Task: estimate the LDA result for In2GaAlN4 (Pm) (under biaxial strain of +1% in the (010) plane).
Answer: theoretical band gap E_g 0.67 eV

Task: estimate the WC result for Rb2CaH4 (I4/mmm) (-1% biaxial strain in the (110) plane) (remark: without LO-TO splitting).
Answer: highest Γ-point phonon frequency 1181 1/cm

Task: estimate the PET-OMat-S+D3(BJ) (machine-learned potential) result for LiCaSb (P4/nmm).
Answer: ΔH_f -0.98 eV atom⁻¹

Q: What does PBEsol give for cubic perovskite lead hafnate?
A: The atomic volume is 14.0 A^3/atom.
Measurements on PbHfO3 (Pbam) find a volume of 14.10 Å³/atom (100 K, diffraction).